Calculated properties

formula & symmetry & system & functional & remark & result & measured \\
\hline
Ca$_{2}$AuO$_{2}$Br & R$\bar{3}$m & - & HSEsol & - & computed bandgap 4.04 eV & - \\
Ga$_{7}$As$_{6}$Sb & R3m & - & DFT-PBEsol & - & bulk modulus 65 GPa & - \\
Zn$_{2}$WO$_{4}$ & C2/c & - & N12-SX & - & computed bandgap 2.02 eV & - \\
ordered Hf$_{0.25}$Zr$_{0.75}$VSn & Amm2 & - & DFT-PBEsol & - & density of states N(E) averaged over approximately E$_{F}$ ± 0.4 eV 0.714 states/eV per atom; maximum phonon frequency at Γ (simulation cell) 279.2 1/cm & - \\
Ba$_{2}$Mn$_{4}$PbGe$_{3}$ & Amm2 & - & SOGGA & - & total magnetic moment per atom 0.80 Bohr magnetons per atom & - \\
ScCuSn & P63mc & on the lattice of ScPtSn & DFT-r2SCAN & - & ρλ figure of merit for c-axis transport 106.6 10⁻¹⁶ Ω m² & - \\
Cu2Si & P-62m & - & DFT-r2SCAN & - & phonon resistivity ρ$_{ph}$ perpendicular to c at T = 300 K 15.57 μΩ·cm; phonon-induced electrical resistivity in the c direction at 300 K 17.73 μΩ·cm; EPC constant λ 0.334; mean free path of electrons at 300 K 11.30 nm & - \\
ordered Mg$_{0.4}$Cd$_{0.6}$S$_{0.8}$Se$_{0.2}$ & Imm2 & ε$_{biax}$ = -0.75% in the (001) plane & DFT-r2SCAN & - & maximum first-shell Se–neighbour separation r$_{max}$ 2.631 Å; (001) out-of-plane strain 1.086 % & - \\
iron monosulfide (FeS) & P6$_{3}$/mmc & - & DFT-HSE06 & - & cell volume per atom 13.1 Å3/atom & FeS (P-62c): volume = 15.10 Å³/atom (diffraction) \\
rock-salt baria & - & under +3% shear between [001] and [110] & DFT-PBEsol & - & E$_{strained}$ − E$_{unstrained}$ 1.980 meV per atom; tangential stress 1.027 GPa & - \\
strontium hexafluoroplumbate(IV) (SrPbF$_{6}$) & R$\bar{3}$ & - & SevenNet-l3i5 (machine-learned potential) & without LO-TO splitting & highest-frequency Γ mode without LO–TO splitting 495 1/cm & - \\
MgCu$_{2}$HfTe$_{4}$ & I$\bar{4}$2m & ε$_{biax}$ = -2% in the (001) plane & DFT-PBEsol & without LO-TO splitting & highest-frequency Γ mode without LO–TO splitting 255 1/cm & - \\
Mg2CaBN3 & P63/mmc & -1.5% biaxial strain in the (0001) plane & HSE12 & - & cell volume per atom 13.9 Å3/atom & - \\
Ru$_{2}$Pt & P$\bar{6}$m2 & - & PET-OMat-S (machine-learned potential) & without LO-TO splitting & highest-frequency Γ mode without LO–TO splitting 279 1/cm & - \\
FeSi2 & P4/mmm & +1% uniaxial strain along [001] & vdW-DF3-opt1 & without LO-TO splitting & highest-frequency Γ mode without LO–TO splitting 529 1/cm & - \\
ordered Mg$_{0.6}$Zn$_{0.4}$Se & C2/m & - & DFT-r2SCAN & - & computed bandgap 0.91 eV & - \\
TiNi$_{2}$Al$_{3}$ & P4/mmm & - & r2SCAN+rVV10 & doubtful: it includes the strain energy of another functional's geometry & formation energy from the elements -0.62 eV per atom & - \\
Nb$_{3}$Fe$_{3}$Ni$_{3}$InGa$_{2}$ & Imm2 & - & DFT-r2SCAN & - & cell volume per atom 13.7 Å3/atom & - \\
KLiZnTe$_{2}$ & I$\bar{4}$m2 & - & PET-OMat-S (machine-learned potential) & - & elastic stiffness c44 4.01 GPa; polycrystalline Poisson's ratio ν (Hill average) 0.318; aggregate compressional wave velocity V$_{P}$ 2.736 km/s; polycrystalline transverse sound velocity 1.415 km/s; Debye temperature Θ$_{D}$ from the average sound velocity 152.7 K & - \\
SnGeSiO$_{6}$ & P312 & ε$_{biax}$ = -1.5% in the (0001) plane & DD-r2SCANH & - & computed minimum direct band gap 6.116 eV & - \\
WC-type tungsten mononitride & - & - & HISS & - & computed bandgap 0.00 eV & - \\
La3YS4 & Cmmm & - & r2SCAN+SOC & - & computed bandgap 0.00 eV & - \\
Zn$_{3}$Se$_{2}$Te & Imm2 & ε$_{biax}$ = -1.5% in the (001) plane & LC-ωPBE & - & computed minimum direct band gap 6.699 eV & - \\
LaScPt$_{2}$Zn & I$\bar{4}$m2 & ε$_{biax}$ = +1.5% in the (001) plane & HSEsol & - & frequency of the lowest Γ-point optical mode (negative values denote imaginary frequencies) 72.45 1/cm & - \\
Sr$_{6}$Bi$_{3}$IBr$_{2}$ & C2/m & ε$_{biax}$ = +1.5% in the (001) plane & r2SCAN+D3(BJ) & - & computed bandgap 1.20 eV & - \\
thortveitite (Sc2Si2O7) & C2/m & +3% biaxial strain in the (100) plane, other dimensions held & DFT-HSE06 & - & computed bandgap 6.02 eV & - \\
Cd2HgSSe2 & P3m1 & - & HISS+SOC & - & CBM effective mass 0.10 m_0 & - \\
ordered Cs$_{0.5}$Rb$_{0.5}$CdP & P4mm & ε$_{biax}$ = +0.8% in the (001) plane & DFT-PBEsol & - & E$_{strained}$ − E$_{unstrained}$ 0.676 meV per atom; half-trace of the in-plane stress tensor (compression negative) 0.489 GPa & - \\
Ag$_{4}$SrP$_{2}$ & R$\bar{3}$m & - & DFT-HSE06 & - & bulk modulus 68 GPa & - \\
MnCo & Pmma & ε$_{biax}$ = -0.5% in the (001) plane & MEAM (force field) & - & E$_{strained}$ − E$_{unstrained}$ 0.437 meV per atom; half-trace of the in-plane stress tensor (compression negative) -1.227 GPa & - \\
Na3AuC4N4 & R3c & - & optB86b-vdW & doubtful: it includes the strain energy of another functional's geometry & formation energy from the elements -0.12 eV per atom & - \\
CdHgZn5Se7 & R3m & - & DFT-HSE06 & - & CBM effective mass 0.11 m_0 & - \\